Simulation summary

rhombohedral CoIr (space group R-3m, rhombohedral) by DFT-LDA → volume 12.1 Å³ per atom
NiAs-type MnTe, +0.8% biaxial strain parallel to (0001) by SevenNet-0 (machine-learned potential) (remark: doubtful: it relaxed to a cell whose proportions differ from the given one's by over 8%) → total energy per atom referenced to zero strain 0.901 meV per atom, half-trace of the in-plane stress tensor (compression negative) 0.788 GPa
tetragonal ordered Hf0.25Zr0.75O2 (space group P-4m2, tetragonal) by DFT (PBE) → volume 11.4 Å³ per atom
ReSSe (space group R3m) by RPBE → calculated Eg 0.00 eV [experiment: ReSSe (alloy, P-1): optical gap 1.39 eV (exciton peak in optical absorption)]
trigonal CrMoN2 (space group P-3m1, trigonal) by DFT (PBEsol) → lattice parameter a 2.766 angstrom, c-axis lattice parameter 5.354 angstrom, ρ 8.238 g/cc, average nearest-neighbor distance ⟨dNN⟩ 2.053 angstrom, shortest Mo–neighbor distance in the first coordination shell 2.149 angstrom, maximum first-shell Mo–neighbour separation r_max 2.149 angstrom
cubic GeO6Sr2Ti (space group Fm-3m, cubic) by r2SCAN meta-GGA → calculated smallest direct gap 3.161 eV
SnSi7C8 (space group R3m), -1% uniaxial strain along [0001] by DFT (PBE) → lattice parameter a 3.162 angstrom, c-axis lattice parameter 61.54 angstrom, ρ 3.846 g/cc, average nearest-neighbor distance ⟨dNN⟩ 1.890 angstrom, shortest Si–neighbor distance in the first coordination shell 1.836 angstrom, maximum first-shell Si–neighbour separation r_max 1.925 angstrom
trigonal ordered W0.5Mo0.5S1.5Se0.5 (space group P3m1, trigonal), pressure: 1 GPa by PBE+D3(BJ) → lowest zone-center optical phonon frequency (negative if imaginary) 34.20 cm⁻¹, ε∞ (isotropic average) 12.91, long-wavelength index of refraction (isotropic average) 3.593
tetragonal HfO2 by DFT-LDA → formation enthalpy -4.02 eV atom⁻¹ [experiment: HfO2 (monoclinic, P21/c): formation enthalpy -1144.7 kJ/mol (298 K)]
SnMoS4 (space group P-6m2), +1.5% biaxial strain in the (0001) plane by PET-MAD-S 1.6+D3(BJ) (machine-learned potential) → lowest zone-center optical phonon frequency (negative if imaginary) -37.43 cm⁻¹
hexagonal ordered GaSe0.5S0.5 (space group P-6m2, hexagonal), -2.4% biaxial strain parallel to (0001) by r2SCAN+rVV10 → calculated Eg 1.88 eV
monoclinic ordered Sn0.1Si0.4Ge0.5 (space group Cm, monoclinic), uniaxial strain ε = +1.5% along [010] by PBE0@PBE → calculated smallest direct gap 1.763 eV
orthorhombic CN3Nb4 (space group Pmm2, orthorhombic), pressure: 9 GPa by DFT (PBEsol) → density of states within about 0.2 eV of the Fermi energy 0.374 states/eV per atom
cubic Cl6Cs2Mo (space group Fm-3m, cubic) by DFT (PBEsol) → bulk modulus B0 12 GPa
Hf2Nb2CrN5 (space group I4/mmm), -1.2% biaxial strain in the (001) plane by DFT-LDA → calculated Eg 0.00 eV
GaSb by r2SCAN meta-GGA → ν_VRH 0.238, theoretical Vickers hardness (Hv, empirical model) 5.133 GPa, longitudinal sound velocity vl (polycrystalline) 4.235 km/s, transverse sound velocity vt of the polycrystalline aggregate 2.483 km/s, Debye characteristic temperature from elastic data 267.3 K [experiment: Poisson's ratio 0.3 (sphalerite), Knoop hardness 4.4 GPa, longitudinal speed of sound 4.26 km/s (298 K), transverse speed of sound 2.52 km/s, Debye temperature 270 K (sphalerite, at 80 K)]
tetragonal CoFe6Pt (space group P4/mmm, tetragonal), -3% biaxial strain parallel to (110) by DFT (PBE) → density of states within about 0.2 eV of the Fermi energy 0.572 states/eV per atom, spin polarization near the Fermi level -40.78 %, maximum local spin moment 2.789 μ_B
monoclinic Ga4Ru3 (space group C2/m, monoclinic), -1% biaxial strain parallel to (100) by PET-MAD-S 1.6 (machine-learned potential) → volume 16.2 Å³ per atom
Sc4AlGaN6 (space group C2/m) by DFT (PBE) → ⟨dNN⟩ (Ga site, 6-fold coordination) 2.173 angstrom
monoclinic CaGe4HfRu4 (space group C2/m, monoclinic), [001], [010] shear strain component = +1.2% by DFT (PBE) → density of states within about 0.2 eV of the Fermi energy 0.534 states/eV per atom, total energy per atom referenced to zero strain 0.600 meV per atom, shear stress 0.918 GPa
monoclinic ordered WS1.75Se0.25 (space group Pm, monoclinic), uniaxial strain ε = +1% along [010] by rev-vdW-DF2 → harmonic mean of the directional hole effective masses 0.631 m_0
rhombohedral HfN4Nb3 (space group R-3m, rhombohedral) by AM05 → density of states within about 0.2 eV of the Fermi energy 0.395 states/eV per atom
hexagonal CN3Nb2Ta2 (space group P-6m2, hexagonal) by DFT (PBE) → calculated Eg 0.00 eV
monoclinic ordered Mg0.5Cd0.25Zn0.25O (space group C2/m, monoclinic), -2% biaxial strain parallel to (100) by HSE06+D3(BJ)-ATM (remark: doubtful: it includes the strain energy of another functional's geometry) → total energy per atom referenced to zero strain 1.608 meV per atom